Simulation summary

HSE06 hybrid DFT run on RbTlSb2S4 [C2] (remark: doubtful: it relaxed to a cell whose proportions differ from the given one's by over 8%) finished: formation energy = -0.6 eV per atom
r2SCAN meta-GGA run on NbInPb [#63], on the lattice of NbInSn finished: density of states within about 0.2 eV of the Fermi level = 0.339 states/eV per atom
r2SCAN meta-GGA run on L12 NbAl3 (remark: without LO-TO splitting) finished: highest zone-center phonon frequency = 354 cm⁻¹
PBE0 run on Ag2GeS3 [#36] finished: volume = 23 Å³ per atom [experimental value: volume 22.06 Å³/atom (diffraction)]
HSE03 run on MgTaAu2 [P4/mmm] finished: density of states within about 0.2 eV of the Fermi level = 0.498 states/eV per atom, mean Fermi velocity = 7.278 10⁵ m/s
r2SCAN meta-GGA run on Mg2LaAg [#216] finished: resistivity at 300 K = 46 μΩ cm
DFT (PBEsol) run on FePdPt2 [#123], +1.5% uniaxial strain along [110] (remark: doubtful) finished: spin polarisation near the Fermi level = -42.73 %
r²SCAN-L run on ordered Mg1.5Cd0.5OS [#5] finished: hole mass (harmonic mean over directions) = 3.584 m_e
DFT (PBEsol) run on full-Heusler TiMn2Si finished: computed band gap = 0.0 eV
r²SCAN+rVV10 run on Ti4MoS5Se5 [#156] finished: volume = 20 Å³ per atom
GFN1-xTB (tight binding) run on ordered W0.25Mo0.75Se2 [#187], +0.75% uniaxial strain along [11-20] (remark: doubtful: it relaxed to a cell whose proportions differ from the given one's by over 8%; without LO-TO splitting) finished: highest zone-center phonon frequency = 300 cm⁻¹
DFT (PBEsol) run on TiNb2Mo2N5 [#156] (remark: without LO-TO splitting) finished: highest zone-center phonon frequency = 612 cm⁻¹
optB86b-vdW run on ZrSn2Se6 [#12], on the lattice of ZrSn2S6 finished: density of states within about 0.2 eV of the Fermi level = 0.190 states/eV per atom
r2SCAN meta-GGA run on ZrS [#129] finished: volume = 18 Å³ per atom [experimental value: volume 19.88 Å³/atom (diffraction)]
MACE-MPA-0 (machine-learned potential) run on ordered In0.25Ga0.25Al0.5Sb0.25As0.75 [#8] finished: formation energy = -0.1 eV per atom
DFT (PBEsol) run on In3AlN3Sb [#156] (remark: without LO-TO splitting) finished: highest zone-center phonon frequency = 691 cm⁻¹
MACE-MPA-0 (machine-learned potential) run on Co2Zn2Ge [#164], -0.8% uniaxial strain along [11-20] (remark: without LO-TO splitting) finished: highest zone-center phonon frequency = 266 cm⁻¹
r2SCAN meta-GGA run on BaSe3 [P-421m], at 1 GPa finished: volume = 28 Å³ per atom [experimental value: BaSe3 (P-421m) at ambient pressure: volume 28.15 Å³/atom (diffraction)]
r2SCAN meta-GGA run on VPd7 [#139], -1% uniaxial strain along [110] finished: lattice constant a = 3.886 Å, lattice constant c = 15.42 Å, density = 11.35 g/cm³, mean distance to the nearest neighbour = 2.687 Å, shortest distance from V to its first shell of neighbours = 2.672 Å, longest distance from V to its first shell of neighbours = 2.762 Å
HISS run on LaCeIr2Ga6 [#38], +2% biaxial strain in the (001) plane, other dimensions held finished: density of states within about 0.2 eV of the Fermi level = 0.524 states/eV per atom, energy relative to the unstrained cell = 8.847 meV/atom, mean in-plane stress, positive in tension = 3.486 GPa
HSE06 hybrid DFT run on ordered Cd0.2Zn0.8S [#160], +3.6% shear strain between [0001] and [11-20] finished: computed smallest direct gap = 2.687 eV, energy relative to the unstrained cell = 2.128 meV/atom, shear stress = 0.900 GPa [experimental value: Cd0.2Zn0.8S (alloy, F-43m): band gap 3.25 eV (film, 190 nm, optical absorption)]
MACE-MPA-0 (machine-learned potential) run on Y3LuGaB3 [#8] finished: elastic Debye temperature = 299.3 K
DSH run on BeZn3Se3Te [#160] finished: computed smallest direct gap = 2.306 eV
DFT-LDA run on Ba3Lu4O9 [#155] finished: mean electron effective mass = 0.48 electron masses
SevenNet-0 (machine-learned potential) run on WCu2Ni [#139] (remark: without LO-TO splitting) finished: highest zone-center phonon frequency = 220 cm⁻¹
SevenNet-l3i5+D3(BJ) (machine-learned potential) run on RbAgTiF6 [P312] finished: bulk modulus = 22 GPa
DFT-LDA run on Sr2FeH6 [#225] finished: volume = 11 Å³ per atom
HISS run on CoSnCl5F [#1], at 0.5 GPa finished: net magnetic moment = 0.4 μB per atom
LAK run on ordered Sr2MgSb1.5As0.5 [#8] (remark: doubtful: it includes the strain energy of another functional's geometry) finished: formation energy = -1.0 eV per atom
LAK run on WMoPt2 [I4/mmm], on the lattice of WMoRh2 finished: computed band gap = 0.0 eV
r²SCAN0 run on Ag4TiGeS6 [P1] finished: energy of mixing from Ag2GeS3 and Ag2TiS3 in the Cc structure = -3.144 meV/atom
LDA+SOC run on MnTlAl2 [I4/mmm] (remark: not the ground state) finished: density of states within about 0.2 eV of the Fermi level = 0.576 states/eV per atom, largest spin moment on one atom = 2.770 μB, largest orbital moment on one atom, in size = 0.066 μB